First-principles data

[LDA] AgHg2GaS4 in #121, +2% equibiaxial strain in (001), other strain components zero (remark: without LO-TO splitting): maximum zone-center phonon frequency (no LO-TO splitting) = 320 cm⁻¹
[r2SCAN] CaInSnH in #156 (remark: without LO-TO splitting): maximum zone-center phonon frequency (no LO-TO splitting) = 1216 cm⁻¹
[PBEsol] zinc-blende ZnSe in #216, -1.5% strain applied along the [001] axis (remark: without LO-TO splitting): maximum zone-center phonon frequency (no LO-TO splitting) = 211 cm⁻¹ [experiment: unstrained ZnSe (zinc blende, F-43m): highest zone-centre phonon 205 cm⁻¹ (powder, 300 K, Raman scattering)]
[GFN1-xTB (tight binding)] InGa3P3As in #160, (0001) in-plane biaxial strain of -1% (remark: without LO-TO splitting): maximum zone-center phonon frequency (no LO-TO splitting) = 347 cm⁻¹
[PBEsol] CaZrGeO5 in C2/c, -1.6% biaxial strain in the (001) plane (remark: without LO-TO splitting): maximum zone-center phonon frequency (no LO-TO splitting) = 848 cm⁻¹
[PBEsol] MgHgBeS3 in #44, (001) in-plane biaxial strain of -4.5% (remark: without LO-TO splitting): maximum zone-center phonon frequency (no LO-TO splitting) = 571 cm⁻¹
[r2SCAN] ZrV2C2 in #71, in the TiV2C2 lattice (remark: without LO-TO splitting): maximum zone-center phonon frequency (no LO-TO splitting) = 744 cm⁻¹
[HSE06] Ca3InO in Pm-3m (remark: without LO-TO splitting): maximum zone-center phonon frequency (no LO-TO splitting) = 275 cm⁻¹
[PBEsol] SrCa2N2 in #164 (remark: without LO-TO splitting): maximum zone-center phonon frequency (no LO-TO splitting) = 395 cm⁻¹
[HISS] CaAg2 in #74, (010) in-plane biaxial strain of +3% (remark: without LO-TO splitting): maximum zone-center phonon frequency (no LO-TO splitting) = 187 cm⁻¹
[r2SCAN] ZnIn2SnN4 in #82, applied [100]–[001] shear of +2.25% (remark: without LO-TO splitting): maximum zone-center phonon frequency (no LO-TO splitting) = 624 cm⁻¹
[PET-OMat-S (machine-learned potential)] Hf2MnFeRu4 in #139 (remark: without LO-TO splitting): maximum zone-center phonon frequency (no LO-TO splitting) = 233 cm⁻¹
[rVV10] CdSnS2 in #38, in the PbSnS2 lattice (remark: without LO-TO splitting): maximum zone-center phonon frequency (no LO-TO splitting) = 224 cm⁻¹
[MACE-MPA-0 (machine-learned potential)] Cu3Ti-type Cu3Sn, (010) in-plane biaxial strain of -1.2% (remark: without LO-TO splitting): maximum zone-center phonon frequency (no LO-TO splitting) = 206 cm⁻¹
[PBEsol] HgPb2ZnTe4 in #12 (remark: without LO-TO splitting): maximum zone-center phonon frequency (no LO-TO splitting) = 122 cm⁻¹
[r2SCAN] NaBaAgHfSe4 in I-4 (remark: without LO-TO splitting): maximum zone-center phonon frequency (no LO-TO splitting) = 234 cm⁻¹
[MACE-MPA-0 (machine-learned potential)] LiCa2PO in #123 (remark: without LO-TO splitting): maximum zone-center phonon frequency (no LO-TO splitting) = 524 cm⁻¹
[HSE06] MnSiO3 (manganese metasilicate) in #148, (0001) in-plane biaxial strain of -0.8% (remark: without LO-TO splitting): maximum zone-center phonon frequency (no LO-TO splitting) = 809 cm⁻¹
[LDA] Rb2HgSnTe4 in #121 (remark: without LO-TO splitting): maximum zone-center phonon frequency (no LO-TO splitting) = 187 cm⁻¹
[HSE06] Ba2Ga in #140 (remark: without LO-TO splitting): maximum zone-center phonon frequency (no LO-TO splitting) = 101 cm⁻¹
[SevenNet-0 (machine-learned potential)] Mo3Rh in #223 (remark: without LO-TO splitting): maximum zone-center phonon frequency (no LO-TO splitting) = 223 cm⁻¹
[rVV10] NbVMo2Se8 in #25 (remark: without LO-TO splitting): maximum zone-center phonon frequency (no LO-TO splitting) = 312 cm⁻¹
[PBEsol] Sc2Ni2Si in #71, (001) in-plane biaxial strain of -2.25% (remark: without LO-TO splitting): maximum zone-center phonon frequency (no LO-TO splitting) = 436 cm⁻¹
[HSE12s] rutile vanadium dioxide, at 2.5 gigapascals (remark: without LO-TO splitting): maximum zone-center phonon frequency (no LO-TO splitting) = 858 cm⁻¹ [experiment: VO2 (low-temperature phase, P21/c) at ambient pressure: highest zone-centre phonon 710 cm⁻¹ (infrared-active, E perpendicular to a_m, infrared spectroscopy)]